First-principles data

With PBE+D2, we obtain for wurtzite GaP a mean atomic volume of 19.9 Å³ per atom. As measured, GaP (F-43m) has a volume of 20.24 Å³/atom (diffraction).
Calculations on monoclinic Al<sub>4</sub>Ga<sub>4</sub>N<sub>7</sub>P (Cm) with MACE-MPA-0+D3(BJ) (machine-learned potential) yield an enthalpy of formation of -0.90 eV/atom.
Calculations on orthorhombic Ge<sub>3</sub>Pb (Cmcm) (on the lattice of SnGe3) with LDA (remark: without LO-TO splitting) yield a highest Γ-point phonon frequency of 283 cm^-1.
Calculations on monoclinic AgCu<sub>3</sub>Ru<sub>2</sub>S<sub>6</sub> (C2/m) with PET-OMAD-S (machine-learned potential) (remark: without LO-TO splitting) yield a highest Γ-point phonon frequency of 422 cm^-1.
Calculations on monoclinic Ge<sub>6</sub>PbSn (Pm) with PBEsol (remark: doubtful) yield a DOS near E<sub>F</sub> (about ±0.2 eV) of 0.107 states/eV per atom.
With mBJ, we obtain for rhombohedral AlGaO<sub>3</sub> (R32) a calculated VBM–CBM gap of 5.65 eV. In the lab, AlGaO3 (alloy, R-3c) shows a band gap of 6.45 eV (film, XPS energy-loss onset).
With MACE-MPA-0 (machine-learned potential), we obtain for trigonal Cd<sub>2</sub>MgO<sub>6</sub>Zn<sub>3</sub> (P3m1) a lowest zone-center optical phonon frequency (negative if imaginary) of 33.71 cm^-1.
With PBEsol, we obtain for tetragonal Ge<sub>2</sub>NbO<sub>8</sub>Sc (I-4) (+1% uniaxial strain along [001]) (remark: doubtful) an effective mass of electrons of 2.00 m0.
Calculations on rocksalt AsSn with PBEsol yield a bulk elastic modulus of 74 GPa.
Calculations on cubic Cl<sub>3</sub>CsPb with PBE+D3(BJ) yield a mean atomic volume of 37.1 Å³ per atom. Measurements on it find a volume of 35.22 Å³/atom (diffraction).
With LDA, we obtain for trigonal HfPt<sub>2</sub>SeTe<sub>5</sub> (P3m1) a DOS near E<sub>F</sub> (about ±0.2 eV) of 0.294 states/eV per atom.
Calculations on rhombohedral AsGaInP (R3m) (-1% biaxial strain in the (0001) plane) with HSE06 yield a calculated VBM–CBM gap of 0.76 eV.
With rVV10, we obtain for trigonal Ga<sub>2</sub>Ge<sub>2</sub>Se<sub>5</sub> (P-3m1) a DOS near E<sub>F</sub> (about ±0.2 eV) of 0.183 states/eV per atom.
Calculations on Bi2MnAlO6 (R3) with WC yield a DOS near E<sub>F</sub> (about ±0.2 eV) of 0.296 states/eV per atom, a spin polarization around the Fermi energy of 100 % and a largest local magnetic moment (spin contribution) of 3.203 μB.
Calculations on Li4AgBr5 (I4/mmm) with optB88-vdW yield a hole eff. mass (directional harmonic avg.) of 0.533 m0.
Calculations on monoclinic N<sub>3</sub>TaTiW (Cm) (+0.5% uniaxial strain along [010]) with PBE yield a cell parameter a of 7.554 Å, a unit-cell parameter b of 2.915 Å, a unit cell dimension c of 5.748 Å, a D<sub>calc</sub> of 12.20 g/cm^3, a nearest-neighbor distance averaged over all atoms of 2.166 Å and a minimum first-shell distance around Ta of 2.171 Å.
Calculations on tetragonal AgBr<sub>6</sub>Cs<sub>2</sub>P (P4/mmm) with SevenNet-l3i5 (machine-learned potential) yield a stiffness matrix element C44 of 8.27 GPa, a ν<sub>VRH</sub> of 0.274, a polycrystalline longitudinal elastic wave velocity v<sub>l</sub> of 2.945 km/s, a transverse sound velocity v<sub>t</sub> of the polycrystalline aggregate of 1.643 km/s and a Debye temperature Θ<sub>D</sub> from the average sound velocity of 169.6 K.
With r²SCAN, we obtain for galena (PbS) (Fm-3m) a cell parameter a of 5.975 Å, a D<sub>calc</sub> of 7.452 g/cm^3 and a nearest-neighbor distance averaged over all atoms of 2.987 Å. As measured, it has a = 5.936 Å (halite, 298 K) and a density of 7.6 g/cm³ (galena).
With PBEsol, we obtain for Re3Si (Pm-3n) a D<sub>calc</sub> of 17.32 g/cm^3, a nearest-neighbor distance averaged over all atoms of 2.485 Å, a cell parameter a of 4.827 Å and an average distance from the Re site to its 14 nearest neighbors of 2.805 Å.
Calculations on Ti2Ta2NbCo5 (P4/mmm) (-3% biaxial strain in the (110) plane) with vdW-DF yield a mean atomic volume of 13.9 Å³ per atom.
Calculations on orthorhombic N<sub>2</sub>SnZn (Pna2<sub>1</sub>) with PBEsol yield a calculated minimum direct band gap of 0.148 eV.
Calculations on monoclinic La<sub>2</sub>LiO<sub>6</sub>Ru (P2<sub>1</sub>/c) (-0.75% biaxial strain in the (010) plane) with vdW-DF2 yield a largest local magnetic moment (spin contribution) of 1.800 μB. Experiment gives unstrained La2LiO6Ru (P21/c) an ordered moment of 2.2 μB (powder, for Ru, neutron diffraction).
With MACE-MPA-0+D3(BJ) (machine-learned potential), we obtain for CdTe2 (Pa-3) a mean atomic volume of 30.3 Å³ per atom.
With r²SCAN, we obtain for tetragonal Ge<sub>5</sub>Pb<sub>4</sub>Sn (I-4) a mean atomic volume of 31.2 Å³ per atom.